Calculated properties

PET-MAD-S 1.6 (machine-learned potential) gives SnGaMg₄ [P4/mmm, #123] an elastic constant C44 of 33.12 GPa, a Poisson's ratio (Hill average) of 0.218, a longitudinal speed of sound in a polycrystal of 5.067 km/s, a transverse speed of sound in a polycrystal of 3.042 km/s and an elastic Debye temperature of 347.0 K.

DFT (PBEsol) gives Zr3V3C5N [P4/mmm] (remark: doubtful) a spin polarisation near the Fermi level of 5.66 %.

r2SCAN+rVV10 predicts that Zn₇MgSSe₇ [P3m1, #156] has a calculated smallest direct gap of 1.979 eV.

DFT (PBEsol) predicts that BaSr2GaO [P4/mmm] has a density of states within about 0.2 eV of the Fermi level of 0.777 states/eV per atom, a shear modulus (Hill average) of 24.61 GPa, a Young's modulus (Hill average) of 61.43 GPa, an elastic constant C11 of 69.55 GPa, an elastic constant C12 of 38.01 GPa and an elastic constant C13 of 18.35 GPa.

DFT (PBEsol) predicts that BaMgSnSe4 [P4/nbm] has a formation energy of -1.13 eV/atom.

r2SCAN+D3(BJ) predicts that ZrHf₂Se₄Te₂ [P3m1, #156] (remark: without LO-TO splitting) has a highest zone-center phonon of 251 cm-1.

r2SCAN+rVV10 gives ordered Mg₀.₂Zn₀.₈Te [I-4m2, #119] a hole mass (harmonic mean over directions) of 0.275 m_e.

HSE12s predicts that Pt5Pb [Cmmm] has a volume of 16.3 Å³/atom.

DFT (PBEsol) gives Ni₄W [I4/m, #87] (-2% uniaxial strain along [100]) (remark: without LO-TO splitting) a highest zone-center phonon of 275 cm-1.

DFT (r2SCAN) gives Heusler SnPd₂Sc [Fm-3m, #225] (+3% uniaxial strain along [001]) a density of states within about 0.2 eV of the Fermi level of 0.457 states/eV per atom, a mean Fermi velocity of 5.117 10⁵ m/s, a Drude plasma energy (mean over directions) of 4.472 eV, a Drude plasma energy (in the basal plane) of 4.359 eV, a Drude plasma energy (along c) of 4.689 eV and a resistivity times mean free path, ρλ (mean over directions) of 14.07 10⁻¹⁶ Ω m².

PET-OMat-S (machine-learned potential) predicts that GaAl₃Mn₄Ge₄ [I4mm, #107] (remark: without LO-TO splitting) has a highest zone-center phonon of 329 cm-1.

DFT (PBEsol) gives AuBa₂O₂Cl [R-3m, #166] a static dielectric constant of 9.2.

DFT (r2SCAN) predicts that Fe₃Li₂NaO₆ [C2/m, #12] has a volume of 9.7 Å³/atom.

DFT (r2SCAN) gives Tl₃SbS₃ [Cm, #8] a calculated band gap of 0.00 eV. In the lab, Tl3SbS3 (R3m) shows a band gap of 1.48 eV (direct).

DFT (PBEsol) gives Sr₃STe₂ [P-3m1, #164] an electron effective mass of 0.35 m_e.

hybrid DFT (HSE06) gives vacancy-ordered double perovskite cesium hexabromoplatinate a calculated smallest direct gap of 2.409 eV. In experiments on it, the optical gap is 1.88 eV (powder).

hybrid DFT (HSE06) predicts that CaNiPdSi2 [I-4m2] (remark: without LO-TO splitting) has a highest zone-center phonon of 355 cm-1.

hybrid DFT (HSE06) gives Hg₃La₂Sr [P4/mmm, #123] (+3% shear strain between [100] and [001]) (remark: without LO-TO splitting) a highest zone-center phonon of 105 cm-1.

HSE12s+SOC gives In₄BAs₂PSb₂ [Cm, #8] (-2.4% biaxial strain in the (001) plane) a calculated band gap of 0.39 eV.

hybrid DFT (HSE06) predicts that Ni₂Co₂AgNb [Imm2, #44] has a magnetic moment of 0.71 μB/atom.

DFT (PBEsol) predicts that AlGa₂PAs₂ [Cm, #8] (remark: doubtful) has a static dielectric constant of 13.3.

DFT (r2SCAN) predicts that HgSc2Se2Te2 [C2] (+1.5% biaxial strain in the (001) plane) has a lowest optical phonon at the zone centre (negative if imaginary) of 22.12 cm⁻¹, a mean electronic relative permittivity of 7.016 and a long-wavelength refractive index (mean over directions) of 2.649.

evGW@r2SCAN predicts that KScTe₂ [P-3m1, #164] (on the lattice of ScAgTe2) has a calculated smallest direct gap of 2.718 eV.

DFT (r2SCAN) predicts that MgZn3Zr4Rh4 [I4mm] has a lattice constant a of 4.615 Å, a lattice constant c of 18.79 Å, a density of 8.273 g/cm³, a mean distance to the nearest neighbour of 2.719 Å, a shortest distance from Zr to its first shell of neighbours of 2.743 Å and a longest distance from Zr to its first shell of neighbours of 3.614 Å.

hybrid DFT (HSE06) gives rock-salt TaC [Fm-3m] (+1.6% biaxial strain in the (110) plane) a volume of 11.3 Å³/atom. When unstrained TaC (Fm-3m) is measured, the volume is 11.04 Å³/atom (diffraction).

r2SCAN+rVV10 gives GaPdBa₂ [R3m, #160] a density of states within about 0.2 eV of the Fermi level of 1.077 states/eV per atom and a mean Fermi velocity of 2.868 10⁵ m/s.

DFT (r2SCAN) predicts that Al₄RhMo₃ [Cmmm, #65] (on the lattice of Ru3RhAl4) has a density of states within about 0.2 eV of the Fermi level of 0.619 states/eV per atom.

PBEsol+SOC gives ordered Zr₀.₅Ti₀.₅F₃ [Fm-3m, #225] (remark: not the ground state) a density of states within about 0.4 eV of the Fermi level of 0.442 states/eV per atom, a largest spin moment on one atom of 1.421 μB and a largest orbital moment on one atom, in size of 0.057 μB.

PET-OMAD-S (machine-learned potential) gives barium orthovanadate [R-3m, #166] (-0.75% uniaxial strain along [1-100]) an energy relative to the unstrained cell of 0.204 meV/atom and a uniaxial stress, positive in tension of -0.554 GPa.

DFT (r2SCAN) predicts that PbMn₃ [P6₃/mmc, #194] has a density of states within about 0.2 eV of the Fermi level of 0.696 states/eV per atom, a spin polarisation near the Fermi level of -55.35 % and a largest spin moment on one atom of 4.051 μB.

RPA@r2SCAN gives NbMnFeSn [F-43m] a formation energy of -0.12 eV/atom.

DFT (PBEsol) gives Si2N2O [Cmc21] a lowest optical phonon at the zone centre (negative if imaginary) of 177.9 cm⁻¹, a mean lattice thermal conductivity at 300 K of 75.91 W/(m K) and a mean lattice thermal conductivity at 300 K with a single isotope of each element of 77.04 W/(m K).